First-principles data

- TlAgFe$_{2}$Cl$_{8}$ in R$\bar{3}$: r²SCAN+U+rVV10 volume 25.5 Å³ per atom
- Fe$_{2}$IrPd in Pmmm: r²SCAN volume 13.6 Å³ per atom
- Sr$_{12}$MgAu$_{5}$ in Immm: r²SCAN volume 37.8 Å³ per atom
- Fe7(P6TeO24)(PO4)6 in P1: r²SCAN+U volume 12.5 Å³ per atom
- Sr$_{3}$PtIn$_{3}$ in C2/m: r²SCAN volume 31.0 Å³ per atom
- LiGaSnO$_{4}$ in Imma: r²SCAN volume 11.2 Å³ per atom
- Cu7Ag in C2/m: r²SCAN volume 12.2 Å³ per atom
- SrCdMn$_{2}$F$_{8}$ in Cmmm: r²SCAN+U volume 15.1 Å³ per atom
- FeNiIr$_{6}$ in P4/mmm: r²SCAN volume 13.6 Å³ per atom
- terbium tetraboride in P4/mbm: r²SCAN volume 10.2 Å³ per atom [measured: volume 10.22 Å³/atom (diffraction)]
- Zn$_{2}$TcBr$_{8}$ in C2/m: r²SCAN+rVV10 volume 28.9 Å³ per atom
- AgSe$_{2}$Br$_{6}$ in P$\bar{1}$: r²SCAN+rVV10 volume 30.2 Å³ per atom
- HfZr$_{4}$Zn$_{3}$ in P4/mmm: r²SCAN volume 19.6 Å³ per atom
- Zr$_{2}$FeRu in Fm$\bar{3}$m: r²SCAN volume 16.8 Å³ per atom
- Mg2PdZnGa in P21/m: r²SCAN volume 17.0 Å³ per atom
- C$_{12}$H$_{18}$CdN$_{10}$O$_{10}$P$_{2}$ in P$\bar{1}$: r²SCAN+rVV10 volume 9.7 Å³ per atom